We ran r²SCAN on a neutral As monovacancy (site 1 of 3) in Al5GaPAs5 (space group R3) (supercell size: 24 atoms) (remark: doubtful) and found that its theoretical largest eigenvalue gap in the neighborhood of the Fermi level is 0.571 eV.
We ran DD-RSH-CAM on Cu substituting for Cd (next to 4 Se) in Mg2Cd2Se3Te (space group Cm) (1 in 8) (remark: doubtful) and found that its theoretical largest eigenvalue gap in the neighborhood of the Fermi level is 2.020 eV and its theoretical ε(lowest unoccupied) − ε(highest occupied) is 2.020 eV.
We ran HSE06+D3(BJ) on PtSn2S3Se3 (space group P3m1) and found that its theoretical largest eigenvalue gap in the neighborhood of the Fermi level is 0.765 eV and its theoretical ε(lowest unoccupied) − ε(highest occupied) is 0.765 eV.
We ran DD-PBE0 on Au substituting for Fe in rhombohedral BiFeO3 (space group R3c) (1 in 8) and found that its theoretical largest eigenvalue gap in the neighborhood of the Fermi level is 1.433 eV, its theoretical ε(lowest unoccupied) − ε(highest occupied) is 1.433 eV, its cell spin magnetic moment is 3 Bohr magnetons and its highest spin moment of any atom is 3.811 Bohr magnetons.
We ran r2SCAN+rVV10 on a neutral N monovacancy in NiC2N2S2 (space group C2/m) (supercell size: 42 atoms) and found that its theoretical largest eigenvalue gap in the neighborhood of the Fermi level is 0.675 eV and its theoretical ε(lowest unoccupied) − ε(highest occupied) is 0.219 eV. When undoped NiC2N2S2 (C2/m) is measured, the band gap is 2.5 eV (powder, diffuse reflectance).
We ran r²SCAN on MgZn7O8 (space group C2) and found that its theoretical largest eigenvalue gap in the neighborhood of the Fermi level is 1.441 eV and its theoretical ε(lowest unoccupied) − ε(highest occupied) is 1.441 eV.
When a neutral O monovacancy (site 3 of 3) in Al4SrBaO8 (space group Imm2) (supercell size: 28 atoms) is calculated with RS-DDH, the theoretical largest eigenvalue gap in the neighborhood of the Fermi level is 5.580 eV and the theoretical ε(lowest unoccupied) − ε(highest occupied) is 5.580 eV.
We ran HISS on a neutral Al-on-As antisite defect (site 4 of 4) in Al7GaAs4Sb4 (space group R3m) (supercell size: 48 atoms) (remark: doubtful: the moment doesn't fit the electron count, so bands are partly filled on this k-mesh) and found that its theoretical largest eigenvalue gap in the neighborhood of the Fermi level is 0.559 eV, its theoretical ε(lowest unoccupied) − ε(highest occupied) is 0.000 eV, its cell spin magnetic moment is 1 Bohr magnetons and its highest spin moment of any atom is 0.196 Bohr magnetons.
When Hg substituting for Al in aluminium niobate (space group I4_1md) (1 in every 6 substituted) is calculated with GGA-PBEsol, the theoretical largest eigenvalue gap in the neighborhood of the Fermi level is 1.841 eV and the theoretical ε(lowest unoccupied) − ε(highest occupied) is 0.000 eV.
We ran HSE06 on a neutral P monovacancy (site 6 of 6) in Al5Ga3P8 (space group Amm2) (supercell size: 32 atoms) (remark: doubtful) and found that its theoretical largest eigenvalue gap in the neighborhood of the Fermi level is 1.232 eV and its cell spin magnetic moment is 1 Bohr magnetons.
When Ag2CuPS4 (space group I-4) is calculated with B3LYP, the theoretical largest eigenvalue gap in the neighborhood of the Fermi level is 2.698 eV and the theoretical ε(lowest unoccupied) − ε(highest occupied) is 2.698 eV.
When Al2Ga4PAs5 (space group R3) is calculated with HISS, the theoretical largest eigenvalue gap in the neighborhood of the Fermi level is 2.037 eV and the theoretical ε(lowest unoccupied) − ε(highest occupied) is 2.037 eV.